Measurements on BN (P-6m2) find an optical gap of 5.83 eV (film, 1 layer, UV-vis absorption). HSE06 predicts that a sheet of BN (P-6m2) (3 layers) has a calculated bandgap of 5.78 eV. PBE+D3(BJ) gives Li2ZnGe(110) (F-43m) (10.8 Å slab) a calculated bandgap of 0.00 eV.